Computed values

DFT-PBEsol run on Sc3FeC4 (Immm) finished: DOS near EF (about ±0.2 eV) = 0.389 states/eV per atom, electron spin polarization in an energy window around EF = -7.17 %, highest spin magnetic moment among all atomic sites = 0.641 μB
DFT-PBE run on In2PAs (R3m), +2.4% biaxial strain in the (11-20) plane, other dimensions held (remark: doubtful) finished: E_strained − E_unstrained = 11.96 meV per atom
MACE-MPA-0 (machine-learned potential) run on AuPb4 (Ccce) finished: volume per atom = 30 Å3/atom
SevenNet-l3i5 (machine-learned potential) run on LaBiAl2O6 (Fm-3m) finished: bulk elastic modulus = 191 GPa
DFT-PBEsol run on Zn3As2 (Pn-3m) (remark: doubtful) finished: DOS near EF (about ±0.2 eV) = 0.169 states/eV per atom
PET-OMat-S (machine-learned potential) run on Cd3Y2Al3 (P-6m2) finished: formation enthalpy = 0.0 eV atom⁻¹
DFT-PBE run on ordered In0.5Ga0.5Sb0.5As0.5 (I212121) finished: calculated density = 5.324 g/cm3, average nearest-neighbor distance ⟨dNN⟩ = 2.614 angstrom, length of lattice vector a = 6.204 angstrom, b = 6.205 angstrom, c = 12.35 angstrom, average distance from the Sb site to its 4 nearest neighbors = 2.747 angstrom
DFT-HSE06 run on YSc2InN4 (P4mm) finished: calculated energy band gap = 1.5 eV
GFN1-xTB (tight binding) run on ordered Al0.75Ga0.25P (P-43m), +1.5% uniaxial strain along [001] finished: volume per atom = 22 Å3/atom
DFT-PBE run on Cu6SnSb (Pmm2), +3% uniaxial strain along [001] finished: DOS near EF (about ±0.2 eV) = 0.233 states/eV per atom, axial stress under uniaxial loading (tensile positive) = 2.050 GPa
HSE06@PBE run on vacancy-ordered double perovskite Cs2PtCl6, +1.5% biaxial strain in the (001) plane finished: calculated direct band gap = 3.414 eV; vs experiment: unstrained Cs2PtCl6 (Fm-3m): optical gap 2.16 eV (powder)
DFT-PBEsol run on cubic SrF2 (Fm-3m), +2.4% biaxial strain in the (110) plane, other dimensions held finished: εs = 8; vs experiment: unstrained SrF2 (fluorite, Fm-3m): static permittivity 6.4647 (298 K)
DFT-PBE run on HfZrN (Cmmm), -3.6% biaxial strain in the (100) plane finished: volume per atom = 15 Å3/atom
DFT-PBE run on ordered Mg0.25Cd0.75S (Amm2), -4.5% uniaxial strain along [001] finished: E_strained − E_unstrained = 4.319 meV per atom, axial stress under uniaxial loading (tensile positive) = -1.096 GPa
DFT-PBEsol run on fluorite-type NiSi2, -1.5% uniaxial strain along [001] finished: volume per atom = 13 Å3/atom; vs experiment: unstrained NiSi2 (Fm-3m): volume 13.17 Å³/atom (diffraction)
DFT-r2SCAN run on luzonite Ga0.75Al0.25As (P-43m) finished: volume per atom = 23 Å3/atom
DFT-PBEsol run on Na2PtH6 (Fm-3m), +1% biaxial strain in the (001) plane finished: volume per atom = 11 Å3/atom
SevenNet-0 (machine-learned potential) run on HfTa3O8 (R-3), at 3 GPa finished: volume per atom = 11 Å3/atom
DFT-PBEsol run on GeTaCSn (P3m1) finished: formation enthalpy = 0.5 eV atom⁻¹
SCAN run on rutile TiO2 (P42/mnm) finished: calculated energy band gap = 2.2 eV; vs experiment: band gap 3.03 eV (rutile, bulk)
SevenNet-0 (machine-learned potential) run on TiNbMo2 (Imm2), -2.25% biaxial strain in the (001) plane, other dimensions held finished: E_strained − E_unstrained = 24.62 meV per atom, mean in-plane normal stress in the tension-positive convention = -11.13 GPa
HSE06@PBE run on CaPbSe2 (P4/mmm) finished: calculated direct band gap = 1.126 eV
PET-MAD-S 1.6 (machine-learned potential) run on Cs3KAg2Sb2 (Pm), +3% biaxial strain in the (001) plane finished: volume per atom = 40 Å3/atom
DFT-PBE run on 8H-SiC, +0.5% uniaxial strain along [1-100] finished: E_strained − E_unstrained = 0.361 meV per atom, axial stress under uniaxial loading (tensile positive) = 2.272 GPa